According to DFT-r2SCAN, orthorhombic YGa (Cmcm, orthorhombic) (under uniaxial strain of -1% in the [100] direction) has a lattice constant a of 4.295 Å, a lattice constant b of 10.87 Å, a lattice constant c of 4.080 Å, a density of 5.533 g/cm³, a mean distance to the nearest neighbour of 2.824 Å and a shortest distance from Ga to its first shell of neighbours of 2.604 Å. In experiments on YGa (Cmcm), a = 4.302, b = 10.86, c = 4.073 Å (on the paper's own axes). According to WC, rhombohedral Mg₂GaVO₆ (R3, rhombohedral) has a calculated smallest direct gap of 2.043 eV. At the OFR2 level, tetragonal ZrCoAs (P4/nmm, tetragonal) shows a formation energy of -0.27 eV per atom. According to DFT-PBEsol, rhombohedral MgLu₂HfO₆ (R3, rhombohedral) (remark: doubtful) has a hole mass (harmonic mean over directions) of 1.296 m_e.